HSE06 hybrid DFT run on monoclinic Nd2PO2Cl (P21/m, No. 11) (remark: 4f levels left out) finished: calculated minimum vertical gap between the valence and conduction bands = 0.70 eV
r²SCAN+D4 run on monoclinic LuTeBr (P21/m, No. 11) finished: magnetic moment = 0.00 μ_B/atom
HSE06 hybrid DFT run on O3c vacancy with Ti and Sc neighbors in HfO2 under Δμ(O) = −2.6 eV finished: structural relaxation energy associated with the first electron = 1.04 eV, optical detrapping energy of the first captured electron = 3.37 eV, binding energy (BE) = 1.45 eV
DFT (PBEsol) run on tetragonal Rb3Cd2Br2F5 (I4/mmm, No. 139) finished: ΔHf = -2.15 eV/atom
r2SCAN meta-GGA run on hexagonal PaIr3B2 (P6/mmm, No. 191) finished: volume = 13.6 Å³/atom
r2SCAN meta-GGA run on BaPtSn3 (I4mm), (100) surface finished: surface energy = 0.62 J/m2
r²SCAN+U run on K3FeO4 (I-42m) finished: volume = 20.0 Å³/atom; vs experiment: K3FeO4 (Pnma): volume = 17.15 Å³/atom (diffraction)
r2SCAN meta-GGA run on Li3MgAlTe2S2 (Pnma) finished: magnetic moment = 0.00 μ_B/atom
golden rule on k·p from HSE with spin-orbit coupling, exact exchange interpolated by composition run on simulated Ga3InSb4 finished: coefficient of radiative recombination (B) = 0.602 10⁻¹⁰ cm³/s
r²SCAN+rVV10 run on Na3TaBr2F6 (P-3), (01-12) surface finished: valence band maximum below the vacuum level = 7.22 eV
HSE06 hybrid DFT run on orthorhombic NaTlCdF6 (Imm2, No. 44) finished: calculated energy gap = 4.30 eV
HSE06 hybrid DFT run on tetragonal lead fluorobromide (P4/nmm, No. 129) finished: calculated minimum vertical gap between the valence and conduction bands = 3.51 eV
r2SCAN meta-GGA run on orthorhombic YZrPd2 (Pmmn, No. 59) finished: theoretical density = 7.90 g cm⁻³, energy relative to competing phases = 28 meV atom⁻¹, atomisation energy per atom = 5.27 eV/atom, Fermi-level density of states = 0.65 per eV per atom
r²SCAN+rVV10 run on trigonal SrCd2I6 (10-11) surface (P-31m, No. 162) finished: surface energy = 0.16 J/m2
HSE06 hybrid DFT run on rhombohedral CsErS2 (R-3m, No. 166) (remark: 4f levels left out) finished: calculated energy gap = 3.00 eV
DD-r²SCANH with spin-orbit coupling run on orthorhombic potassium strontium vanadate (Pnma, No. 62) finished: Eg^dir − Eg (DD-r2SCANH) = 0.00 eV
r²SCAN run on Ag-doped (10^19.1 cm⁻³) SnSe alloyed with 30% SnS and grown at 700 °C with an anion share of 1 finished: log10 p (cm^-3) = 20.41, acceptor binding energy = 0.00102 eV, supersaturation expressed as a chemical potential difference = -0.222 eV
r2SCAN meta-GGA run on tetragonal scandium monosilicide (I41/amd, No. 141) finished: magnetic moment = 0.00 μ_B/atom
HSE06 hybrid DFT run on rhombohedral CsLuS2 (R-3m, No. 166) finished: calculated energy gap = 2.96 eV
r2SCAN meta-GGA run on Al impurity in strained Si(001) under Sb (ε = +3.35%, Δμ_Sb = −0.39 eV) finished: surface formation energy = 0.669 J/m2, Δμ at which the surface clears = -1.14 eV, separation from the nearest phase boundary = 0.69 eV, segregation energy E_seg = -0.506 eV
r2SCAN meta-GGA run on trigonal EuMg2N2 (P-3m1, No. 164) finished: ΔHf = -0.92 eV/atom
r²SCAN+rVV10 run on hexagonal LaPtIn (P-62m, No. 189) finished: theoretical density = 10.50 g cm⁻³, energy relative to competing phases = -64 meV atom⁻¹, atomisation energy per atom = 5.43 eV/atom, Fermi-level density of states = 0.77 per eV per atom
RPBE run on FeSi-type ZrSb (100) surface finished: Ead of H using RPBE = -0.37 eV
the study of doping limits (r²SCAN, against HSE06's band edges) run on orthorhombic barium imide (Pnma, No. 62) finished: p-type doping limit above the VBM = 1.60 eV